Computed values

| formula | space group | system | theory | result | experiment |
|---|---|---|---|---|---|
| Y2IrTe | R-3m, #166 | - | r2SCAN+rVV10 | rigidity modulus 37 GPa; Young modulus 95 GPa | - |
| spinel manganese ferrite | - | - | r2SCAN+U+rVV10, at 300 K with vibrations | r2SCAN+U volume at 300 K including vibrational effects 11.11 Å3/atom | volume 10.96 Å³/atom (diffraction) |
| Cs2S2O6 (cesium dithionate) | P63mc, #186 | - | r2SCAN+rVV10 | crystal density 3.68 g/cm3; ΔE vs. competing phases 20 meV per atom; cohesive energy 4.29 eV/atom | Cs2S2O6 (hexagonal K1_2, P6322): density 3.49 g/cm³ |
| Cu2O (cuprous oxide) | Pn-3m, #224 | (111) slab | r2SCAN | ionization potential (IP) 5.01 eV | ionisation energy 5.78 eV ((111) face, 90 K, 6 eV laser photoemission) |
| ZrSi29N40 | Pm, #6 | - | r2SCAN | rigidity modulus 122 GPa; Young modulus 314 GPa | - |
| CuZr4S8 | P3m1, #156 | - | r2SCAN | rigidity modulus 29 GPa; Young modulus 71 GPa | - |
| NaSc(SO4)2 | C2/m | (001) surface | r2SCAN+rVV10 | electron affinity E_ea calculated with a semilocal XC functional 1.82 eV; semi-local DFT ionization potential (IP) 6.50 eV | - |
| Ba3CaCr4(PO4)8 | C2 | - | r2SCAN+U | cell volume per atom 12.9 Å3/atom | - |
| Rb2SrNb2O7 | I4/mmm | - | r2SCAN | cell volume per atom 15.1 Å3/atom | - |
| YSb15Br48(20-1) surface | Cm, #8 | - | r2SCAN+rVV10 | surface energy σ 0.14 J/m² | - |
| Tl4SnI6 | Pbam, #55 | - | r2SCAN+rVV10 | ΔE_f -0.68 eV/atom | - |
| AgMg2GaS4(101) surface | I-42m, #121 | - | r2SCAN+rVV10 | surface energy σ 0.77 J/m² | - |
| CaSO4 | I41/amd | - | derived from HSE06, and from the study of self-trapping (r2SCAN, with the carrier's self-interaction removed), with any spin-orbit correction | calculated E_g (incl. any SOC shift) − STH level depth 5.86 eV | - |
| Bi2MgO5 | Pbca | Cu on Mg's site | the study of a defect (r2SCAN, against HSE06's band edges) | defect formation energy for a midgap Fermi level, minimized over the allowed atomic chemical potentials 0.40 eV | - |
| AgNb3O8 | Ibam, #72 | - | r2SCAN | compression modulus 195 GPa | - |
| Ca3SnSe4 | P4/mmm, #123 | - | r2SCAN | calculated energy band gap 0.56 eV | - |
| BaSi (barium monosilicide) | Cmcm, #63 | (010) slab | r2SCAN | r2SCAN E_ads(N2, molecular) -0.37 eV | - |
| Ba3SrNb2O9 | P63/mmc | - | HSE06 | calculated direct band gap 4.97 eV | - |
| NiPtF6 | R-3, #148 | - | r2SCAN+rVV10 | cell volume per atom 11.5 Å3/atom | volume 12.00 Å³/atom (diffraction) |
| Ti6ZnSn | P-6m2 | (20-21) surface | PBEsol | surface energy σ 1.94 J/m² | - |
| YPdTl | P-62m | interstitial H | r2SCAN | interstitial hydrogen binding energy 0.44 eV; relaxation volume of one H interstitial 3.4 Å^3; net spin moment change of the simulation cell after inserting one hydrogen atom 0.00 μB | - |
| LaNbN2(110) surface | Pnma, #62 | - | r2SCAN | surface energy σ 1.55 J/m² | - |
| ZrHg2 | I4/mmm, #139 | - | r2SCAN | compression modulus 91 GPa | - |
| ScZr2Bi | I-4 | - | r2SCAN+rVV10 | cell volume per atom 24.1 Å3/atom | - |
| Ag18PdN6Se5O18 | P3 | no spin | r2SCAN | cell volume per atom 14.7 Å3/atom | - |
| PtS | P42/m | - | r2SCAN | magnetic moment per atom 0.00 Bohr magnetons per atom | - |
| Fe3Ni13(110) surface | Im-3m, #229 | - | r2SCAN | surface energy σ 2.57 J/m² | - |
| ferberite (iron tungstate) | - | - | HSE06 | calculated direct band gap 2.00 eV; calculated E_gap with SO coupling 1.97 eV | - |
| MgZnTeSe | R3m, #160 | - | HSE06 | cell volume per atom 27.9 Å3/atom | - |
| PbHf15O32 | Im-3m | - | r2SCAN | crystal density 10.91 g/cm3; ΔE vs. competing phases 91 meV per atom | - |
| Cs3LaF6 | C2/m, #12 | - | r2SCAN | magnetic moment per atom 0.00 Bohr magnetons per atom | - |
| Li3TaO4 (lithium orthotantalate) | P2/c, #13 | - | r2SCAN | depth of the in-gap state of the self-trapped hole 2.47 eV; E_ST (hole) 0.823 eV | - |